At the r²SCANh level, CuAlSe2 (P42/m) (+1.5% biaxial strain in the (001) plane) shows a computed band gap of 3.55 eV. Experimentally, unstrained CuAlSe2 (I-42d) has a band gap of 2.7 eV.
According to AK13, half-Heusler NbRuSb (F4̄3m, cubic) has a computed band gap of 0.50 eV.
At the mBEEF level, RuRh₄Al₅ (P4/m, tetragonal) shows a computed band gap of 0.00 eV.
At the HSE level, ZnIn₂SnN₄ (I4̄, tetragonal) shows a computed band gap of 0.86 eV.
According to HSE, tetragonal silicon(IV) sulfide (I4̄2d, tetragonal) has a computed band gap of 4.23 eV.
According to r²SCAN+rVV10, trifluoroarsine (Pna2₁, orthorhombic) (at 4.5 GPa) has a computed band gap of 5.46 eV.
At the evGW@r²SCAN level, ferroelectric lithium metaniobate ((112̄0)-plane biaxial strain: +1%, cell clamped out of plane) shows a computed band gap of 5.98 eV. In experiments on unstrained LiNbO3 (R3c), the band gap is 4.0 eV (approximate).
At the HSE level, AgTi₄ (I4/mmm, tetragonal) shows a computed band gap of 0.00 eV.
According to PBEsol+DMFT, Ta₂Nb₃CN₄ (P3m1, trigonal) has a computed band gap of 0.00 eV.
According to HSEsol, La₂PtAl₃ (R3̄m, rhombohedral) (at 0.5 GPa) has a computed band gap of 0.00 eV.
At the HSE level, Sc₂ZnAl₃ (P6₃/mmc, hexagonal) shows a computed band gap of 0.00 eV.
According to HSE, HfAgGa₂ (P4/mmm, tetragonal) (in the NbAgGa₂ lattice) has a computed band gap of 0.00 eV.
At the HISS level, Hf₃C (Immm, orthorhombic) shows a computed band gap of 0.00 eV.
According to WC, Hf₄AuC₂S (P6̄m2, hexagonal) has a computed band gap of 0.00 eV.
According to optB88-vdW, Sc4GaAs5 (Imm2) has a computed band gap of 1.20 eV.
At the WC level, La₂Rh₃Ge (R3̄m, rhombohedral) ((0001) in-plane biaxial strain of -3%) shows a computed band gap of 0.00 eV.
According to HSE, Ba₃La₄O₉ (R3̄, rhombohedral) has a computed band gap of 4.28 eV.
At the r²SCAN level, WNi₂Al₃ (P4/mmm, tetragonal) shows a computed band gap of 0.00 eV.
At the HSE12 level, LaPdTe (P6̄m2, hexagonal) shows a computed band gap of 0.00 eV.
At the HSE level, VPd7 (I4/mmm) (-1% uniaxial strain along [110]) shows a computed band gap of 0.00 eV.
According to BLYP, kesterite Cu₂ZnGeTe₄ has a computed band gap of 0.00 eV.
At the HSE level, MoAg (Amm2, orthorhombic) shows a computed band gap of 0.00 eV.
At the GGA-PBEsol level, Cu₃Sc₃SeS₅ (P31m, trigonal) (in the Cu₃Al₃SeS₅ lattice) shows a computed band gap of 0.26 eV.
According to evGW@r²SCAN, CsPtO₆I (P312, trigonal) has a computed band gap of 5.02 eV.
According to HSE, CrB-type vanadium monoboride (under uniaxial strain of -2.4% in the [010] direction) has a computed band gap of 0.00 eV. Measurements on unstrained VB (Cmcm) find a band gap of 0 eV (metallic, no gap).
At the HSE level, Mg₂ZnO₃ (I4/mmm, tetragonal) (under uniaxial strain of -0.8% in the [001] direction) shows a computed band gap of 4.34 eV.
According to HSE, In₆P₃AsSb₂ (P3m1, trigonal) has a computed band gap of 0.00 eV.
According to HSE12s, Hf₄Cr (I4/m, tetragonal) (in the Hf₄W lattice) has a computed band gap of 0.00 eV.
At the r²SCAN0 level, ordered Ga₀.₅Al₀.₅N (P3m1, trigonal) shows a computed band gap of 5.25 eV.
According to DFT-LDA, copper selenophosphate (P4̄3m, cubic) has a computed band gap of 0.00 eV. As measured, Cu3PSe4 (Pmn21) has a band gap of 1.35 eV (optical band gap).
According to HSE, ScRu₃B₂ (P6/mmm, hexagonal) (in the LuRu₃B₂ lattice) has a computed band gap of 0.00 eV.
According to HSE, corundum-type divanadium trioxide (R3̄c, rhombohedral) (under uniaxial strain of +1.6% in the [0001] direction) (remark: doubtful) has a computed band gap of 1.06 eV. When unstrained V2O3 (monoclinic, antiferromagnetic insulator, C2/c) is measured, the band gap is 0.75 eV (single crystal, optical conductivity).